Simulation summary

Within HSE06, Cu2InBSe4 (space group I-4) is found to have a V/N of 20.8 Å³ per atom.

Within r²SCAN+rVV10, BaNd2S4 (space group I-42d) is found to have a V/N of 24.4 Å³ per atom.

Within r²SCAN+rVV10, CrGeTe3 (space group R-3) is found to have a V/N of 28.3 Å³ per atom. Measurements on CrGeTe3 (R-3) find a volume of 27.36 Å³/atom (270 K, diffraction).

Within r²SCAN+rVV10, TaS3 (space group C2/m) is found to have a V/N of 19.6 Å³ per atom. As measured, TaS3 (C2/m) has a volume of 19.46 Å³/atom (293 K, diffraction).

Within r²SCAN+U, Y7BiMn8Te8O48 (space group P-1) is found to have a V/N of 12.5 Å³ per atom.

BiSb2Te3 (space group P-3m1) was studied in r²SCAN+D4, where its V/N equals 33.6 Å³ per atom.

Within r²SCAN+rVV10, Nb5Al3 (space group I4/mcm) is found to have a V/N of 17.1 Å³ per atom.

Sr3Ni4Ge4 (space group Immm) was studied in r²SCAN, where its V/N equals 19.8 Å³ per atom.

Within r²SCAN+U, Li2MnTeO6 (space group R3) is found to have a V/N of 9.4 Å³ per atom.

MnPt11Ge24 (space group P2/m) was studied in PBEsol, where its V/N equals 17.3 Å³ per atom.

Within r²SCAN+rVV10, Cr15Ta16MoO88 (space group R3m) is found to have a V/N of 14.1 Å³ per atom.

Within r²SCAN, Y15WPt16P16 (space group Fmm2) is found to have a V/N of 18.7 Å³ per atom.

Within r²SCAN+rVV10, ordered Hg0.8Cd0.2Te0.2Se0.8 (space group I-4m2) is found to have a V/N of 30.0 Å³ per atom.

Mn2SiO4 (space group Pnma) was studied in r²SCAN+U+rVV10, where its V/N equals 11.5 Å³ per atom. In the lab, it shows a volume of 11.62 Å³/atom (diffraction).

CaReB4 (space group Pbam) was studied in r²SCAN, where its V/N equals 10.3 Å³ per atom.

Cu16Cd7SnSi8S32 (space group Cm) was studied in HSE06, where its V/N equals 19.6 Å³ per atom.

Within r²SCAN+rVV10, CsSrH3 (space group Pm-3m) is found to have a V/N of 22.5 Å³ per atom.

Within r²SCAN+rVV10, rhombohedral Sb2Te3 (space group R-3m) (no spin) is found to have a V/N of 32.8 Å³ per atom. In experiments on Sb2Te3 (R-3m), the volume is 31.97 Å³/atom (302 K, diffraction).

Within r²SCAN+rVV10, CoGa4 (space group R-3m) is found to have a V/N of 16.3 Å³ per atom.

Within r²SCAN+rVV10, D022 NbAl3 (space group I4/mmm) is found to have a V/N of 15.7 Å³ per atom.

Mo3Se4 (space group R-3) was studied in r²SCAN, where its V/N equals 22.2 Å³ per atom. Experimentally, it has a volume of 21.06 Å³/atom (diffraction).

Na2CO3 (space group P63/mmc) was studied in r²SCAN+rVV10, where its V/N equals 11.8 Å³ per atom. Experimentally, Na2CO3 (C2/m) has a volume of 11.56 Å³/atom (295 K, diffraction).

LaPt6B2 (space group P6/mmm) was studied in r²SCAN, where its V/N equals 16.9 Å³ per atom.

TaPt6Zn (space group Fm-3m) was studied in r²SCAN, where its V/N equals 15.2 Å³ per atom.

Within r²SCAN, Ag40Au15Hg (space group P1) is found to have a V/N of 17.4 Å³ per atom.

NaGaP (space group C2/m) was studied in HSE06, where its V/N equals 21.5 Å³ per atom.

Within r²SCANh, CaCu2S2 (space group P-3m1) is found to have a V/N of 17.2 Å³ per atom.

Within revTPSS, WRh31 (space group Pm-3m) is found to have a V/N of 13.6 Å³ per atom.

Within r²SCAN+rVV10, Sc2CuSi (space group P21/m) is found to have a V/N of 17.9 Å³ per atom.

BaZn2(AsO4)2 (space group P21/c) was studied in r²SCAN+rVV10, where its V/N equals 13.0 Å³ per atom.

Within HSE06+D3, CuHgSe2 (space group I-42d) is found to have a V/N of 23.3 Å³ per atom.

Within rev-vdW-DF2, ZnRe2O8 (space group P-3m1) is found to have a V/N of 16.3 Å³ per atom.